Computed values

[PBEsol] Bi2Te2Se, nanosheet, isotropic in-plane strain of -2%: mean nearest-neighbour distance = 3.021 Å, thickness excluding van der Waals radii = 7.364 Å, min. Bi–1NN distance = 3.012 Å, longest Bi–X distance (X = first-shell neighbor) = 3.057 Å
[PBEsol] TlAlSe2 [I4/mcm], +2.25% biaxial strain in the (100) plane: mean atomic volume = 26.0 A^3/atom
[PBEsol] anatase TiO2 [I41/amd], strained +1.5% in shear between [110] and [001] (remark: doubtful: the differences between the cells may be largely numerical noise or rounding): εs = 48.4 [measured: unstrained TiO2 (anatase, I41/amd): static permittivity = 30]
[MACE-MPA-0 (machine-learned potential)] NiSi [Pmmn], [010] axis strained uniaxially by -1.2% (remark: doubtful: it relaxed to a cell whose proportions differ from the given one's by over 8%): mean atomic volume = 11.5 A^3/atom [measured: unstrained NiSi (Pnma): volume = 12.15 Å³/atom (diffraction)]
[PBE] TiTaGe2 [Pmm2]: density of states within about 0.2 eV of the Fermi energy = 0.470 states/eV per atom, Fermi velocity averaged over the Fermi surface = 5.828 10⁵ m/s
[PBE] Mg3Zn3W2N8 [Pm]: mh* (harmonic average over directions) = 1.389 m_e
[PBEsol+D3(BJ)] Sn4S7Se [P3m1], [0001] axis strained uniaxially by +1.5%: me* = 0.34 m_e
[PBE] V6GeSi [Pm-3]: density of states within about 0.2 eV of the Fermi energy = 1.401 states/eV per atom
[PBE] AgSbO3 [C2/c] (remark: doubtful: the gap is so narrow that the bands may be crossed or inverted): computed direct band gap = 0.044 eV [measured: band gap = 1.9 eV (powder, spectroscopic ellipsometry)]
[HSE06] Cu2GaAlO4 [C2/m]: computed Eg = 2.96 eV [measured: CuAl0.5Ga0.5O2 (alloy, R-3m): band gap = 2.84 eV (optical absorption)]
[r2SCAN] Sn2Si [Imma], [010] axis strained uniaxially by -0.5%: cell parameter a = 4.335 Å, b = 4.358 Å, unit-cell edge length c = 18.76 Å, density ρ = 4.974 g/cm3, mean nearest-neighbour distance = 2.631 Å, min. Sn–1NN distance = 2.628 Å
[PBE] MgZnTe2 [R3m]: mean atomic volume = 32.0 A^3/atom
[PET-OMat-S (machine-learned potential)] Hf3Zr2C4N [Cm], -2% (100) biaxial strain: mean atomic volume = 12.2 A^3/atom
[PBE] Li2TaNbO6 [R-3]: E_form = -2.62 eV per atom
[PBE+D3(BJ)] Zn2Ge2Se3Te3 [Cm], cell parameters taken from Zn2Si2Se3Te3: mean nearest-neighbour distance = 2.513 Å, average Ge-site bond length (5 nearest neighbors) = 2.660 Å
[PBEsol] HfSeTe, nanosheet, isotropic in-plane strain of +3%: mean nearest-neighbour distance = 2.741 Å, thickness excluding van der Waals radii = 3.228 Å, min. Te–1NN distance = 2.893 Å, longest Te–X distance (X = first-shell neighbor) = 2.893 Å